Calculated properties

* CsMnF4 in P4/mbm: r2SCAN+U+rVV10 (remark: the magnetic order is undecided) largest site-resolved magnetic moment 3.29 Bohr magnetons, magnetization 0.47 T, energy of the lowest non-ferromagnetic order relative to the ferromagnetic state 0.0 meV per magnetic atom; vs measured: CsMnF4 (P4/n): ordered moment = 4 μB (for Mn, 2.2 K, neutron powder diffraction)
* Sm2MnRu2RhSi4 in C222: r2SCAN (remark: 4f moments left out; the magnetic order is undecided) largest site-resolved magnetic moment 2.91 Bohr magnetons, magnetization 0.18 T, magnitude of the spin polarization at the Fermi level 6 %, energy of the lowest non-ferromagnetic order relative to the ferromagnetic state 2 meV per magnetic atom
* rhombohedral Ti2Fe3Ge2 (titanium iron germanide) in No. 160: PBE largest site-resolved magnetic moment 1.16 Bohr magnetons, magnetization 0.22 T, magnitude of the spin polarization at the Fermi level 73 %, energy of the lowest non-ferromagnetic order relative to the ferromagnetic state 8 meV per magnetic atom
* K12Fe24O41 in Cm: r2SCAN+U (remark: the magnetic order is undecided) largest site-resolved magnetic moment 4.02 Bohr magnetons, magnetization 0.24 T, energy of the lowest non-ferromagnetic order relative to the ferromagnetic state -154 meV per magnetic atom
* tetragonal Ni-Pd-Zn compound NiPd3Zn in No. 107: r2SCAN (remark: the magnetic order is undecided) largest site-resolved magnetic moment 1.07 Bohr magnetons, magnetization 0.23 T, magnitude of the spin polarization at the Fermi level 51 %, energy of the lowest non-ferromagnetic order relative to the ferromagnetic state 0.0 meV per magnetic atom
* BiMnO3 in C2/c: r2SCAN largest site-resolved magnetic moment 3.81 Bohr magnetons, magnetization 0.76 T, magnitude of the spin polarization at the Fermi level 100 %, energy of the lowest non-ferromagnetic order relative to the ferromagnetic state 52 meV per magnetic atom; vs measured: net moment = 0.78 μB/atom (at 5 K); BiMnO3 (monoclinic perovskite, C2): ordered moment = 3.2 μB (for Mn, 20 K, neutron powder diffraction)
* trigonal Na2MoF6 (sodium molybdenum fluoride) in No. 162: r2SCAN+U (remark: the magnetic order is undecided) largest site-resolved magnetic moment 1.13 Bohr magnetons, magnetization 0.19 T, energy of the lowest non-ferromagnetic order relative to the ferromagnetic state 0.0 meV per magnetic atom
* monoclinic Li7CuO11 in No. 8: PBE largest site-resolved magnetic moment 0.34 Bohr magnetons, magnetization 0.06 T, magnitude of the spin polarization at the Fermi level 29 %, energy of the lowest non-ferromagnetic order relative to the ferromagnetic state 0.0 meV per magnetic atom
* EuInGeH in P3m1: r2SCAN largest site-resolved magnetic moment 6.74 Bohr magnetons, magnetization 0.98 T, magnitude of the spin polarization at the Fermi level 85 %, energy of the lowest non-ferromagnetic order relative to the ferromagnetic state 5 meV per magnetic atom
* triclinic GdCs5O3S in No. 1: PBE largest site-resolved magnetic moment 6.71 Bohr magnetons, magnetization 0.23 T, energy of the lowest non-ferromagnetic order relative to the ferromagnetic state 0.0 meV per magnetic atom
* CrO3 in Cm: r2SCAN+rVV10 largest site-resolved magnetic moment 2.12 Bohr magnetons, magnetization 0.00 T, energy of the lowest non-ferromagnetic order relative to the ferromagnetic state -26 meV per magnetic atom
* tetragonal Ba-122 in No. 139: r2SCAN largest site-resolved magnetic moment 2.91 Bohr magnetons, magnetization 0.00 T, magnitude of the spin polarization at the Fermi level 0.0 %, energy of the lowest non-ferromagnetic order relative to the ferromagnetic state -279 meV per magnetic atom; vs measured: ordered moment = 0.87 μB (for Fe)
* hexagonal Fe2Mn2GeP in No. 174: r2SCAN largest site-resolved magnetic moment 3.22 Bohr magnetons, magnetization 1.50 T, magnitude of the spin polarization at the Fermi level 55 %, energy of the lowest non-ferromagnetic order relative to the ferromagnetic state 38.3 meV per magnetic atom
* tetragonal BaCrF4 (barium chromium fluoride) in No. 140: PBE largest site-resolved magnetic moment 2.97 Bohr magnetons, magnetization 0.00 T, energy of the lowest non-ferromagnetic order relative to the ferromagnetic state -4 meV per magnetic atom
* CeNi5Si3 in Cmcm: r2SCAN (remark: the magnetic order is undecided) largest site-resolved magnetic moment 0.89 Bohr magnetons, magnetization 0.00 T, magnitude of the spin polarization at the Fermi level 0.0 %, energy of the lowest non-ferromagnetic order relative to the ferromagnetic state -4 meV per magnetic atom
* cubic lanthanum diiodide in No. 216: r2SCAN+rVV10 (remark: the magnetic order is undecided) largest site-resolved magnetic moment 0.18 Bohr magnetons, magnetization 0.04 T, magnitude of the spin polarization at the Fermi level 39 %, energy of the lowest non-ferromagnetic order relative to the ferromagnetic state 7 meV per magnetic atom
* orthorhombic Rb2CrI4 (rubidium chromium iodide) in No. 64: r2SCAN+rVV10 (remark: the magnetic order is undecided) largest site-resolved magnetic moment 3.74 Bohr magnetons, magnetization 0.16 T, energy of the lowest non-ferromagnetic order relative to the ferromagnetic state 0.0 meV per magnetic atom
* rhombohedral lanthanum nickel manganite in No. 148: r2SCAN+U largest site-resolved magnetic moment 2.73 Bohr magnetons, magnetization 0.50 T, energy of the lowest non-ferromagnetic order relative to the ferromagnetic state 25 meV per magnetic atom; vs measured: La2NiMnO6 (P21/c): saturation moment per atom = 0.424 μB (polycrystal, magnetisation at 5 K and 5 T); La2NiMnO6 (double perovskite): ordered moment = 3 μB (ceramic, for Mn, neutron diffraction)
* hexagonal Nb-Mo-Fe compound Nb2Mo2Fe3 in No. 191: PBE largest site-resolved magnetic moment 1.30 Bohr magnetons, magnetization 0.00 T, magnitude of the spin polarization at the Fermi level 0.0 %, energy of the lowest non-ferromagnetic order relative to the ferromagnetic state -2 meV per magnetic atom
* EuPdBi in Pnma: r2SCAN largest site-resolved magnetic moment 6.81 Bohr magnetons, magnetization 0.00 T, magnitude of the spin polarization at the Fermi level 0.0 %, energy of the lowest non-ferromagnetic order relative to the ferromagnetic state -15 meV per magnetic atom
* monoclinic Cr5SBr8 in No. 12: r2SCAN largest site-resolved magnetic moment 3.53 Bohr magnetons, magnetization 0.00 T, energy of the lowest non-ferromagnetic order relative to the ferromagnetic state -43 meV per magnetic atom
* Ruddlesden-Popper CoSr2O4: r2SCAN+U (remark: the magnetic order is undecided) largest site-resolved magnetic moment 2.51 Bohr magnetons, magnetization 0.38 T, magnitude of the spin polarization at the Fermi level 100 %, energy of the lowest non-ferromagnetic order relative to the ferromagnetic state 2 meV per magnetic atom
* tetragonal CsAcRu2O7 (cesium actinium ruthenium oxide) in No. 123: r2SCAN largest site-resolved magnetic moment 1.18 Bohr magnetons, magnetization 0.00 T, energy of the lowest non-ferromagnetic order relative to the ferromagnetic state -48 meV per magnetic atom
* cubic Cs-Pb compound CsPb in No. 221: PBE largest site-resolved magnetic moment 0.88 Bohr magnetons, magnetization 0.00 T